Crystal & Space group & System & experiment & Functional & Remark & Result \\
\hline
ScIn2Al2As5 & R3m & - & - & N12 & - & calculated lowest direct bandgap 0.429 eV \\
W2MoSe2Te4 & P3m1 & - & - & DFT-HSE06 & - & calculated lowest direct bandgap 0.455 eV \\
Rb3Na3Cd6AsP5 & P31m & - & - & DFT-HSE06 & - & calculated lowest direct bandgap 0.941 eV; direction-averaged hole mass m$_h$ (harmonic mean) 0.159 m_e \\
Sr$_3$PbSn$_2$O$_9$ & P$\bar{3}$m1, no. 164 & - & - & DFT-HSE06 & - & calculated lowest direct bandgap 2.267 eV \\
B$_6$NP$_4$As & P3m1, no. 156 & at 2.5 GPa & - & DFT-HSE06 & - & calculated lowest direct bandgap 1.109 eV \\
Ca2ZnO3 & P-3m1 & - & - & DFT (LDA) & - & calculated lowest direct bandgap 3.684 eV \\
PdO2F2 & P-1 & - & - & r²SCAN+D3(BJ) & - & calculated lowest direct bandgap 1.213 eV \\
HgMoO4 & I41/a & - & - & HISS & - & calculated lowest direct bandgap 3.741 eV \\
C5H10N2O6 & P21 & at 4 GPa & - & HSE06+D3(BJ) & doubtful: the cell isn't fully relaxed & calculated lowest direct bandgap 6.551 eV \\
HfZr$_2$S$_2$Te$_4$ & Cm, no. 8 & ε$_{biax}$ = +1.2% in the (001) plane & - & r²SCAN+D3(BJ) & doubtful: the gap is so narrow that the bands may be crossed or inverted & calculated lowest direct bandgap 0.321 eV \\
CsHgNO$_3$Cl$_2$ & P6$_3$/mmc, no. 194 & - & band gap 3.1 eV & DFT-HSE06 & doubtful: it relaxed to a cell whose proportions differ from the given one's by over 8% & calculated lowest direct bandgap 4.650 eV \\
6H-silicon carbide & - & +1.8% [11$\bar{2}$0]/[1$\bar{1}$00] shear strain & unstrained SiC (3C, F-43m): smallest direct gap 6.0 eV (298 K) & GFN1-xTB (tight binding) & - & calculated lowest direct bandgap 2.930 eV \\
Lu$_2$ZnPtO$_6$ & C2/m, no. 12 & fixed La$_2$ZnPtO$_6$ cell & - & HSE12s & - & calculated lowest direct bandgap 3.551 eV \\
Cs4RbCuO2Se & P4/mmm & - & - & optB88-vdW & - & calculated lowest direct bandgap 0.671 eV \\
RbPbBi & P6$_3$mc, no. 186 & - & - & DFT-HSE06 & - & calculated lowest direct bandgap 0.540 eV; direction-averaged hole mass m$_h$ (harmonic mean) 0.241 m_e \\
RbBrCl$_2$ & R$\bar{3}$m, no. 166 & ε$_{biax}$ = +1% in the (0001) plane & - & DFT (LDA) & - & calculated lowest direct bandgap 2.577 eV \\